DFT results

Crystal; Space group; Functional; Remark; Result; expt.
K4HfWP4 (potassium hafnium tungsten phosphide); I222, No. 23; r2SCAN+rVV10; -; "maximum magnetic moment on an individual atom 0.56 μB; magnetisation μ0M 0.00 T; energy advantage of parallel spin alignment over the best alternative arrangement -19.5 meV per magnetic atom"; -
rhombohedral lanthanum cobalt manganese oxide; -; r2SCAN+U; -; "maximum magnetic moment on an individual atom 2.76 μB; magnetisation μ0M 0.59 T; energy advantage of parallel spin alignment over the best alternative arrangement 15 meV per magnetic atom"; La2CoMnO6 (P21/c): saturation moment per atom = 0.568 μB (powder, 5 K, vibrating-sample magnetometry at 5 T)
CdI2-type manganous iodide; -; r2SCAN+rVV10; -; "maximum magnetic moment on an individual atom 4.54 μB; magnetisation μ0M 0.00 T; energy advantage of parallel spin alignment over the best alternative arrangement -4 meV per magnetic atom"; ordered moment = 4.6 μB (CdI2 type, for Mn, helimagnetic phase)
LiTcAs (lithium technetium arsenide); P4/nmm, No. 129; r²SCAN; the magnetic order is undecided; "maximum magnetic moment on an individual atom 0.67 μB; magnetisation μ0M 0.17 T; magnitude of the spin polarization at the Fermi level 21 %; energy advantage of parallel spin alignment over the best alternative arrangement -0.3 meV per magnetic atom"; -
ZrTi2AlH (zirconium titanium aluminum hydride); P4/mmm, No. 123; r²SCAN; -; "maximum magnetic moment on an individual atom 0.45 μB; magnetisation μ0M 0.00 T; magnitude of the spin polarization at the Fermi level 0.0 %; energy advantage of parallel spin alignment over the best alternative arrangement -10.5 meV per magnetic atom"; -
HfTi2Te (hafnium titanium telluride); P4/mmm, No. 123; r²SCAN; -; "maximum magnetic moment on an individual atom 1.06 μB; magnetisation μ0M 0.00 T; magnitude of the spin polarization at the Fermi level 0.0 %; energy advantage of parallel spin alignment over the best alternative arrangement -41 meV per magnetic atom"; -
CeRhSb (cerium rhodium antimonide); P63mc, No. 186; r²SCAN; -; "maximum magnetic moment on an individual atom 0.69 μB; magnetisation μ0M 0.00 T; magnitude of the spin polarization at the Fermi level 0.0 %; energy advantage of parallel spin alignment over the best alternative arrangement -7.3 meV per magnetic atom"; -
perovskite KCoF3; Pm-3m; r2SCAN+U; -; "maximum magnetic moment on an individual atom 2.63 μB; magnetisation μ0M 0.00 T; energy advantage of parallel spin alignment over the best alternative arrangement -51 meV per magnetic atom"; ordered moment = 3.3 μB (perovskite, for Co)
Cu2NiSiO5; C2/m, No. 12; r2SCAN+U; the magnetic order is undecided; "maximum magnetic moment on an individual atom 1.71 μB; magnetisation μ0M 0.23 T"; -
MnCr2Se4; C2/m; r²SCAN; -; "maximum magnetic moment on an individual atom 4.34 μB; magnetisation μ0M 0.87 T; energy advantage of parallel spin alignment over the best alternative arrangement 24 meV per magnetic atom"; -
Tl2NiMnO6; P21/c; r2SCAN+U; -; "maximum magnetic moment on an individual atom 2.77 μB; magnetisation μ0M 0.53 T; energy advantage of parallel spin alignment over the best alternative arrangement 14 meV per magnetic atom"; -
nickel monosilicide; P-62m, No. 189; r²SCAN; the magnetic order is undecided; "maximum magnetic moment on an individual atom 0.07 μB; magnetisation μ0M 0.06 T; magnitude of the spin polarization at the Fermi level 16 %; energy advantage of parallel spin alignment over the best alternative arrangement 2.1 meV per magnetic atom"; -
RbLi2FeF6 (rubidium lithium iron fluoride); R-3, No. 148; r2SCAN+U; -; "maximum magnetic moment on an individual atom 4.11 μB; magnetisation μ0M 0.00 T; energy advantage of parallel spin alignment over the best alternative arrangement -0.6 meV per magnetic atom"; -
Ti-Zn-Al compound Ti3ZnAl; Cmmm, No. 65; r²SCAN; -; "maximum magnetic moment on an individual atom 0.59 μB; magnetisation μ0M 0.00 T; magnitude of the spin polarization at the Fermi level 0.0 %"; -
ScZrTc; I4mm; r2SCAN+rVV10; the magnetic order is undecided; "maximum magnetic moment on an individual atom 0.11 μB; magnetisation μ0M 0.06 T; magnitude of the spin polarization at the Fermi level 41 %; energy advantage of parallel spin alignment over the best alternative arrangement 2 meV per magnetic atom"; -
Mn3Sb2; P42/nmc; r²SCAN; -; "maximum magnetic moment on an individual atom 4.25 μB; magnetisation μ0M 0.00 T; energy advantage of parallel spin alignment over the best alternative arrangement -258 meV per magnetic atom"; -
Li-Ti-Nb-In compound LiTi2NbIn2; P4/mmm, No. 123; r²SCAN; the magnetic order is undecided; "maximum magnetic moment on an individual atom 0.13 μB; magnetisation μ0M 0.03 T; magnitude of the spin polarization at the Fermi level 11 %; energy advantage of parallel spin alignment over the best alternative arrangement 2.4 meV per magnetic atom"; -
CuTiSe2 (copper titanium selenide); P3m1, No. 156; r²SCAN; the magnetic order is undecided; "maximum magnetic moment on an individual atom 0.86 μB; magnetisation μ0M 0.15 T; magnitude of the spin polarization at the Fermi level 100 %; energy advantage of parallel spin alignment over the best alternative arrangement 2 meV per magnetic atom"; -
CuCrF6; P-1; HSE; -; "maximum magnetic moment on an individual atom 1.62 μB; magnetisation μ0M 0.34 T"; -
La7Cu; P-6m2; r²SCAN; the magnetic order is undecided; "maximum magnetic moment on an individual atom 0.43 μB; magnetisation μ0M 0.04 T; magnitude of the spin polarization at the Fermi level 17 %; energy advantage of parallel spin alignment over the best alternative arrangement 207.2 meV per magnetic atom"; -
EuSn3I8; R-3m; r2SCAN+rVV10; the magnetic order is undecided; "maximum magnetic moment on an individual atom 6.92 μB; magnetisation μ0M 0.16 T; energy advantage of parallel spin alignment over the best alternative arrangement 0.0 meV per magnetic atom"; -
Mn3GaH (manganese gallium hydride); P4mm, No. 99; r²SCAN; -; "maximum magnetic moment on an individual atom 2.79 μB; magnetisation μ0M 0.00 T; magnitude of the spin polarization at the Fermi level 0.0 %; energy advantage of parallel spin alignment over the best alternative arrangement -40 meV per magnetic atom"; -
ordered CrSe0.5S0.5; C222, No. 21; r²SCAN; -; "maximum magnetic moment on an individual atom 3.45 μB; magnetisation μ0M 1.10 T; energy advantage of parallel spin alignment over the best alternative arrangement 4.3 meV per magnetic atom"; -
AuCrSe4 (gold chromium selenide); P2/m, No. 10; r²SCAN; -; "maximum magnetic moment on an individual atom 2.92 μB; magnetisation μ0M 0.00 T; energy advantage of parallel spin alignment over the best alternative arrangement -25 meV per magnetic atom"; -
Li3MnCuAs2 (lithium manganese copper arsenide); Pnma, No. 62; r²SCAN; -; "maximum magnetic moment on an individual atom 4.09 μB; magnetisation μ0M 0.00 T; energy advantage of parallel spin alignment over the best alternative arrangement -229 meV per magnetic atom"; -
RbGdS2; R-3m; r2SCAN+rVV10; -; "maximum magnetic moment on an individual atom 6.97 μB; magnetisation μ0M 0.00 T; energy advantage of parallel spin alignment over the best alternative arrangement -2 meV per magnetic atom"; -
MgCoGe (magnesium cobalt germanide); P4/nmm, No. 129; r2SCAN+rVV10; the magnetic order is undecided; "maximum magnetic moment on an individual atom 0.23 μB; magnetisation μ0M 0.00 T; magnitude of the spin polarization at the Fermi level 0.0 %; energy advantage of parallel spin alignment over the best alternative arrangement 0.0 meV per magnetic atom"; -
NpTc3C (neptunium technetium carbide); Pm-3m, No. 221; r²SCAN; -; "maximum magnetic moment on an individual atom 2.55 μB; magnetisation μ0M 0.19 T; magnitude of the spin polarization at the Fermi level 39 %; energy advantage of parallel spin alignment over the best alternative arrangement 161.2 meV per magnetic atom"; -
WCrMnAl; F-43m; GGA-PBE; -; "maximum magnetic moment on an individual atom 1.24 μB; magnetisation μ0M 0.44 T; magnitude of the spin polarization at the Fermi level 94 %; energy advantage of parallel spin alignment over the best alternative arrangement 48 meV per magnetic atom"; -
C15b CaMgNi4; -; r²SCAN; -; "maximum magnetic moment on an individual atom 0.39 μB; magnetisation μ0M 0.19 T; magnitude of the spin polarization at the Fermi level 46 %; energy advantage of parallel spin alignment over the best alternative arrangement 9 meV per magnetic atom"; -
CaFeAgAs2 (calcium iron silver arsenide); P21/c, No. 14; HSE; -; "maximum magnetic moment on an individual atom 3.54 μB; magnetisation μ0M 0.00 T"; -
cubic perovskite BaMoO3; Pm-3m; r²SCAN; -; "maximum magnetic moment on an individual atom 0.82 μB; magnetisation μ0M 0.00 T; magnitude of the spin polarization at the Fermi level 0.0 %; energy advantage of parallel spin alignment over the best alternative arrangement -111.8 meV per magnetic atom"; -